DFT results

## K₄CuAgSbBi (Cm), under uniaxial strain of +1% in the [001] direction
ωB97X results
computed E_g^dir: 5.597 eV

## Zr3Bi2Sb (Cmcm), -3% uniaxial strain along [010]
PBEsol results
volume per atom: 23.6 Å^3/atom

## TlInCl6 (C2), -1.2% biaxial strain in the (001) plane
M05 results
computed E_g^dir: 5.022 eV

## AlScCl₆, freestanding sheet, biaxial in-plane strain ε = +3%
r2SCAN results
CBM effective mass: 1.94 m₀

## CrTe2 (Pnnm)
PBEsol results
remark: not the ground state
density ρ: 7.352 g/cm^3
mean NN distance: 2.626 angstrom
a-axis lattice constant: 5.535 angstrom
unit-cell edge length b: 6.513 angstrom
lattice parameter c: 3.849 angstrom
average distance from the Cr site to its 6 nearest neighbors: 2.634 angstrom

## Ag₃Ni₄ (I4/mmm)
r2SCAN results
D(E) averaged from about 0.2 eV below to about 0.2 eV above E_F: 0.818 states/eV per atom
spin polarization P close to the Fermi level: -61.84 %
Voigt–Reuss–Hill shear modulus: 48.40 GPa
Young's modulus (Voigt–Reuss–Hill average): 130.6 GPa
stiffness matrix element C11: 225.7 GPa
stiffness matrix element C12: 90.67 GPa

## naphthalene (C₁₀H₈), P = 0.5 GPa
rVV10 results
volume per atom: 8.9 Å^3/atom
observed: C10H8 (P21/c) at ambient pressure: volume 10.22 Å³/atom (173 K, diffraction)

## Pt₄V₃ (I4/mmm)
r2SCAN results
volume per atom: 14.6 Å^3/atom

## Al₅Ni₃IrRu (P1̄), P1̄ site ordering, fraction of unlike pairs = 67%
PBEsol results
heat of formation: -0.56 eV per atom

## AlPt₄Nb₂Ti (R3̄m)
MS-PBEl results
D(E) averaged from about 0.2 eV below to about 0.2 eV above E_F: 0.752 states/eV per atom

## W₂NbGe₂Si₄ (Fmm2)
r2SCAN+D3(BJ) results
remark: doubtful: it includes the strain energy of another functional's geometry
heat of formation: -0.27 eV per atom

## NaCl-type HgSe
HSE06 results
D(E) averaged from about 0.2 eV below to about 0.2 eV above E_F: 0.400 states/eV per atom
mean magnitude of the group velocity on the Fermi surface: 6.629 10⁵ m/s